Simulation summary

When Ba2In2O5 (Ima2) is calculated with SevenNet-0+D3(BJ) (machine-learned potential), the formation energy is -2.2 eV per atom.

We ran r²SCAN on antiperovskite Ca3NBi (Pm-3m, No. 221) (remark: without LO-TO splitting) and found that its highest zone-center phonon frequency is 310 cm⁻¹.

When InGa3Al2N6 (Cm, No. 8) (+1.5% (001) biaxial strain) is calculated with GGA-PBE, the longest distance from In to its first shell of neighbours is 2.187 Å and the strain normal to the (001) plane is -0.753 %.

We ran GGA-PBEsol on B1 caesium chloride (remark: doubtful) and found that its hole mass (harmonic mean over directions) is 1.801 m_e.

When ordered In0.5Ga0.5As0.5Sb0.5 (P3m1, No. 156) ([0001]–[1-100] shear strain: +1.5%) is calculated with DFT-LDA, the energy relative to the unstrained cell is 0.467 meV/atom and the shear stress is 0.361 GPa.

When GeSi11 (Pmm2, No. 25) is calculated with GGA-PBEsol, the lowest optical phonon at the zone centre (negative if imaginary) is 89.65 cm⁻¹.

We ran GGA-PBEsol on Li2La2Ti3O10 (I4/mmm, No. 139) (at a pressure of 12 GPa) and found that its volume is 10 Å³ per atom.

We ran PET-OMat-S (machine-learned potential) on Ruddlesden–Popper Li2SrNb2O7 (I4/mmm, No. 139) (-1% (001) biaxial strain) and found that its energy relative to the unstrained cell is 2.454 meV/atom and its mean in-plane stress, positive in tension is -3.204 GPa.

When LaFe10Ga3 (Fmm2, No. 42) is calculated with GGA-PBE, the formation energy is -0.1 eV per atom.

We ran PBE+D3(BJ) on Sn2PtTe3S2Se (P3m1, No. 156) and found that its formation energy is -0.3 eV per atom.

When HgMnHfF7 (Cmcm) is calculated with PBE+U, the largest spin moment on one atom is 4.690 μB.

When antifluorite dilithium selenide is calculated with PBE+D3(BJ), the mean electron effective mass is 0.37 electron masses.

When PtAl2 (platinum dialuminide) (I4/mmm, No. 139) is calculated with DFT-LDA, the formation energy is -0.7 eV per atom. When PtAl2 (Fm-3m) is measured, the formation enthalpy is -252 kJ/mol (quoted from the de Boer and Pretorius compilations).

When rock-salt SrO (Fm-3m) is calculated with SevenNet-0 (machine-learned potential), the formation energy is -2.8 eV per atom. In experiments on it, the formation enthalpy is -590.4 kJ/mol (298 K).

When hcp magnesium metal (P63/mmc, No. 194) is calculated with GGA-PBE, the lowest optical phonon at the zone centre (negative if imaginary) is 159.4 cm⁻¹.

We ran HSE06@PBE on elpasolite cesium lithium yttrium chloride (Fm-3m, No. 225) (uniaxial [001] strain of -2.4%, laterally clamped) and found that its calculated band gap is 6.5 eV. Experiment gives unstrained Cs2LiYCl6 (Fm-3m) a band gap of 7.5 eV (estimate from optical spectroscopy).

We ran GGA-PBE on WMoO6 (Pmm2) and found that its lowest optical phonon at the zone centre (negative if imaginary) is -307.3 cm⁻¹.

When V2CoNiSi8 (R3m, No. 160) (+1% (0001) biaxial strain) is calculated with GGA-PBE, the lattice constant a is 3.687 Å, the lattice constant c is 43.74 Å, the density is 4.298 g/cm³, the mean distance to the nearest neighbour is 2.362 Å, the shortest distance from V to its first shell of neighbours is 2.510 Å and the longest distance from V to its first shell of neighbours is 2.692 Å.

We ran PET-MAD-S 1.6 (machine-learned potential) on an atomically thin sheet of GaS (gallium monosulfide) (cell parameters taken from GaSe) and found that its lowest optical phonon at the zone centre (negative if imaginary) is 66.62 cm⁻¹.

We ran GGA-PBE on TiOF2 (P4/mmm) (at 1.5 GPa) (remark: doubtful) and found that its hole mass (harmonic mean over directions) is 0.878 m_e.

When an atomically thin sheet of MoReS4 (under an in-plane biaxial strain of -3%) is calculated with r²SCAN+SOC, the density of states within about 0.2 eV of the Fermi level is 0.405 states/eV per atom.

We ran GGA-PBE on Mg2TiSiO6 (R3, No. 146) and found that its lattice constant a is 4.962 Å, its lattice constant c is 13.72 Å, its density is 3.755 g/cm³, its mean distance to the nearest neighbour is 1.871 Å, its shortest distance from Ti to its first shell of neighbours is 1.898 Å and its longest distance from Ti to its first shell of neighbours is 2.065 Å.

We ran r²SCAN on TiGeSi2O8 (P3m1, No. 156) and found that its volume is 20 Å³ per atom.

We ran PET-OMAD-S (machine-learned potential) on PbGeC2 (P-4m2) (on the lattice of PbSiC2) and found that its lowest optical phonon at the zone centre (negative if imaginary) is 118.5 cm⁻¹.

When Al5ZnO8 (F-43m, No. 216) (cell parameters taken from Fe5ZnO8) is calculated with GGA-PBEsol, the density of states within about 0.4 eV of the Fermi level is 0.088 states/eV per atom.

We ran r²SCAN+D3(BJ) on KBiO2 (R-3m, No. 166) (at a pressure of 5 GPa) (remark: doubtful) and found that its hole mass (harmonic mean over directions) is 2.016 m_e.

When ordered In0.75Ga0.25Se0.75S0.25 (P3m1, No. 156) is calculated with r²SCAN+D3(BJ), the mean electron effective mass is 0.14 electron masses.

We ran r²SCAN on LiH (Fm-3m) (+3% uniaxial strain along [110]) (remark: without LO-TO splitting) and found that its highest zone-center phonon frequency is 651 cm⁻¹. Experiment gives unstrained LiH (Fm-3m) a highest zone-centre phonon of 590.4 cm⁻¹ (zone-centre TO phonon).

We ran MACE-MPA-0 (machine-learned potential) on MgCo7O8 (P3m1, No. 156) (uniaxial strain ∥ [0001]: +1.5%) (remark: not the ground state) and found that its energy relative to the unstrained cell is 1.193 meV/atom and its uniaxial stress, positive in tension is 2.076 GPa.

When sulvanite copper niobium selenide is calculated with DFT-LDA, the volume is 21 Å³ per atom.

When Fe (elemental iron) (Fm-3m, No. 225) is calculated with GGA-PBEsol (remark: doubtful), the bulk modulus is 317 GPa. When Fe (Im-3m) is measured, the bulk modulus is 170 GPa (293 K).

When ordered Sc0.6Ga0.4N (C2/m, No. 12) is calculated with GGA-PBEsol, the formation energy is -1.3 eV per atom.